Simulation summary

SnGe3C2 in Cm | DFT-HSE06 | DOS within ~0.2 eV of E_F 0.262 states/eV per atom
AlN in P42/mnm, +3% uniaxial strain along [110] | PET-MAD-S 1.6 (machine-learned potential) | average volume per atom 11 Å^3/atom [observed: unstrained AlN (P63mc): volume = 10.43 Å³/atom (diffraction)]
HfSi5C4Ge2 in P3m1 | HSE12s | calculated E_g 0.0 eV
ZnAlSbTe in R3m | DFT (LDA) | average volume per atom 28 Å^3/atom
In2Ga4P3Sb3 in P3m1 | rVV10 | average volume per atom 28 Å^3/atom
zinc-blende BeS in F-43m | DFT-PBEsol | B_0 97 GPa [observed: bulk modulus = 105 GPa]
Sr2YLuAg2Se6 in Cm | DFT-PBEsol | average volume per atom 25 Å^3/atom
InB4N5 in Imm2, at 1.5 GPa | DFT-HSE06 | calculated E_g 3.1 eV
Cu2In in C2/c, biaxial ε_∥ = +1.2%, (010) plane | DFT-r2SCAN | minimum optical phonon frequency ω_min at the Γ point (imaginary modes negative) 41.22 cm⁻¹
Ba2CuZnGe2 in P-6m2 | DFT-r2SCAN | formation energy from the elements -0.5 eV atom⁻¹
BaNi2Pb2O7 in I4/mmm, keeping the BaNi2Sn2O7 lattice | DFT-HSE06 | net magnetization 0.3 μB per atom
Ag2SI4 in I4/m | DFT-PBEsol | elastic constant C13 9.50 GPa | elastic constant C33 33.44 GPa | elastic constant C44 6.26 GPa | VRH Poisson's ratio 0.245 | speed of sound (longitudinal, polycrystalline) 2.065 km s⁻¹ | transverse elastic wave velocity in the polycrystal 1.200 km s⁻¹
B11 TiAu | DFT-HSE06 (remark: doubtful: it includes the strain energy of another functional's geometry) | formation energy from the elements -0.4 eV atom⁻¹
Sc3Ni6ZnIn2 in Immm | DFT-PBEsol | B_0 136 GPa
Al2N in R-3m | HSE06+D3(BJ) | formation energy from the elements -0.7 eV atom⁻¹
zinc-blende CdS | DFT-r2SCAN | mean phonon thermal conductivity κ_ph at a temperature of 300 K 16.17 W m-1 K-1 | directionally averaged lattice thermal conductivity at 300 K without isotope scattering 17.10 W m-1 K-1 [observed: CdS (P63mc): thermal conductivity = 0.2 W/(cm K) (300 K)]
Ta3ZrW2 in P4/mmm, ε = +3% along [001], all other strain components zero | DFT (LDA) | DOS within ~0.2 eV of E_F 0.952 states/eV per atom | E(ε) − E(0) 13.24 meV/atom | uniaxial normal stress (compression negative) 8.145 GPa
LiNbOsSi in F-43m | DFT-r2SCAN | crystal density 9.563 g/cm3 | average distance from each atom to its closest neighbor 2.618 Å | unit cell dimension a 6.046 Å | average of the 8 shortest interatomic distances from the Si site 2.618 Å
InB3AsBi3 in Amm2 | MACE-MPA-0 (machine-learned potential) | G_Hill 21.64 GPa | Young's modulus (Voigt–Reuss–Hill average) 57.40 GPa | VRH Poisson's ratio 0.326 | speed of sound (longitudinal, polycrystalline) 3.292 km s⁻¹ | transverse elastic wave velocity in the polycrystal 1.672 km s⁻¹ | Debye characteristic temperature from elastic data 196.8 K
Pb2CdS3 in Cmcm | DFT-HSE06 | average volume per atom 25 Å^3/atom
ordered MnIn0.5Al0.5 in P4/mmm | rev-vdW-DF2 | net magnetization 1.2 μB per atom
Ga4As2PSb in I-4 | PET-OMAD-S+D3(BJ) (machine-learned potential) | average volume per atom 23 Å^3/atom
AgGaO2 in C2/m | PET-OMAD-S (machine-learned potential) | B_0 148 GPa [observed: AgGaO2 (delafossite, R-3m): bulk modulus = 172 GPa (powder, high-pressure X-ray diffraction)]
BeZn2STe2 in P63mc, biaxial ε_∥ = -1.5%, (11-20) plane | DFT-HSE06 | (11-20) out-of-plane strain 1.116 %
Sn2PbSi in C2, keeping the Sn2GeSi lattice | DFT-HSE06 (remark: doubtful) | calculated direct band gap 0.443 eV
ordered CdS0.5Se0.5 in I-42d | DFT-PBEsol | formation energy from the elements -0.6 eV atom⁻¹
ScCuGa2 in R-3m | DFT-PBEsol | average volume per atom 16 Å^3/atom
AgInGa4Te4Se4 in P-42m | DFT-PBEsol | Debye characteristic temperature from elastic data 188.6 K
AgTlInAlF6 in F-43m | PET-MAD-S 1.6 (machine-learned potential) | average volume per atom 15 Å^3/atom
MoZr2N in Immm | rev-vdW-DF2 (remark: doubtful: it includes the strain energy of another functional's geometry) | formation energy from the elements -0.7 eV atom⁻¹
Cs2Li2SeTe in P4mm | DFT-r2SCAN (remark: doubtful) | m_e* 0.63 m_e
PbGe2Si5 in I-42m | vdW-DF-C09 | calculated E_g 0.2 eV